TbOsGa3 (Pm-3m): theory against experiment

Volume: calculated: PBE 17.87 Å³/atom; r2SCAN 17.44 Å³/atom | lab: 17.54 Å³/atom (diffraction)